DFT results

sX-LDA predicts that Ba$_{2}$HfS$_{2}$Se$_{2}$(1 0 0) surface (space group I4/mmm, tetragonal) (12.3 Å film) has an electron affinity of 3.87 eV.

DFT (PBEsol) gives MgCdS$_{2}$(11$\bar{2}$0) surface (space group R3m, rhombohedral) (10.2 Å film) an electron affinity of 3.92 eV.

Experimentally, ZrSe2 (P-3m1) has an electron affinity of 5.02 eV ((001) face, photoemission threshold minus known band gap). DFT-LDA gives a sheet of ZrSe2 (space group R-3m) (4 layers) an electron affinity of 5.54 eV.

HSE06 hybrid DFT gives the (100) surface of Ca2AsH (space group P4/nmm) (8.7 Å film) an electron affinity of 1.31 eV.

r2SCAN meta-GGA gives a two-dimensional structure of SnO$_{2}$ an electron affinity of 5.35 eV.

HISS predicts that a sheet of CaSn2S5 (space group Pmmn) (3 layers) has an electron affinity of 4.66 eV.

HSEsol predicts that N substituting for O in a sheet of Sr2ZnO2I2 (1 in 8) has an electron affinity of 5.11 eV.

HISS predicts that the (110) surface of MgZn2Te3 (space group C2221) (5.9 Å film) has an electron affinity of 3.30 eV.

DFT-LDA gives Cs$_{2}$K$_{2}$HgSb$_{2}$(11$\bar{2}$0) surface (space group R$\bar{3}$m, rhombohedral) (12.2 Å film) an electron affinity of 1.78 eV.

HSE06 hybrid DFT gives the (11-20) surface of Ga4AlN2As3 (space group R3m) (7.3 Å film) an electron affinity of 3.64 eV.

r2SCAN meta-GGA gives the (100) surface of Hg4ZnSe2Te3 (space group Imm2) (8.9 Å film) an electron affinity of 4.44 eV.

DFT (PBEsol) predicts that Tl$_{5}$BiSe$_{4}$(1 1 0) surface (space group C2/m, monoclinic) (8.3 Å film) has an electron affinity of 3.37 eV.

HSE06 hybrid DFT gives a two-dimensional structure of W$_{2}$SeTe$_{3}$ (remark: doubtful) an electron affinity of 3.68 eV.

HISS gives In$_{2}$Ga$_{3}$P$_{4}$As(1 0 0) surface (space group Imm2, orthorhombic) (4.0 Å film) an electron affinity of 3.52 eV.

HISS predicts that a two-dimensional structure of MgBi$_{2}$Te$_{4}$ (space group R$\bar{3}$m, rhombohedral) (2 layers) has an electron affinity of 3.90 eV.

HISS gives YMoO$_{3}$(1 0 0) surface (space group Pnma, orthorhombic) (11.8 Å film) (remark: not the ground state) an electron affinity of 2.33 eV.